{"formula": "HfN", "sg": "F4̄3m, no. 216", "xc": "SevenNet-0 (machine-learned potential)", "K0 [GPa]": 183, "expt.": "HfN (Fm-3m): bulk modulus 260 GPa"}
{"formula": "PdNi", "sg": "P6̄m2, no. 187", "xc": "PET-OMat-S (machine-learned potential)", "minimum optical phonon frequency ω_min at the Γ point (imaginary modes negative) [cm⁻¹]": 112.8}
{"formula": "GeSiN₂O", "sg": "Cc, no. 9", "xc": "GGA-PBEsol", "atomic volume [Å^3/atom]": 13.0}
{"formula": "Al₅InTe₃Se₃", "case": "free-standing 2D crystal, strained +4% along both in-plane axes", "xc": "r²SCAN", "electron effective mass m* [m0]": 0.23}
{"formula": "TaWN₂", "sg": "Pmm2, no. 25", "case": "Pmm2-ordered, unlike-pair fraction 33%", "xc": "PET-MAD-S 1.6 (machine-learned potential)", "formation energy from the elements [eV/atom]": -0.76}
{"formula": "LaLuAl2O6", "sg": "P4/mmm", "xc": "MACE-MPA-0 (machine-learned potential)", "remark": "without LO-TO splitting", "top zone-centre optical mode [cm⁻¹]": 803}
{"formula": "Al₂Rh", "sg": "P4/mmm, no. 123", "xc": "GGA-PBE", "remark": "without LO-TO splitting", "top zone-centre optical mode [cm⁻¹]": 357}
{"formula": "V3Cu3B", "sg": "Fd-3m", "xc": "GGA-PBE", "atomic volume [Å^3/atom]": 12.2}
{"formula": "MoCo2", "sg": "Fd-3m", "case": "-0.75% uniaxial strain along [001]", "xc": "DFT-LDA", "electronic density of states near the Fermi level (within about 0.2 eV) [states/eV per atom]": 1.799, "max. atomic spin moment ms [μB]": 0.000}
{"formula": "In₆GaSb₇", "sg": "R3m, no. 160", "xc": "GGA-PBEsol", "remark": "doubtful", "electronic density of states near the Fermi level (within about 0.4 eV) [states/eV per atom]": 0.048}
{"formula": "TiC", "sg": "P6₃mc, no. 186", "xc": "GGA-PBE", "density ρ [g/cm^3]": 4.175, "nearest-neighbor distance averaged over all atoms [Å]": 2.045, "lattice parameter a [Å]": 3.562, "lattice parameter c [Å]": 8.671, "average distance from the Ti site to its 4 nearest neighbors [Å]": 2.078, "expt.": "TiC (face-centred cubic, Fm-3m): density 4.93 g/cm³ (298 K)"}
{"formula": "GeC", "sg": "P63/mmc", "case": "started as P63/mmc", "xc": "rev-vdW-DF2", "formation energy from the elements [eV/atom]": 0.86}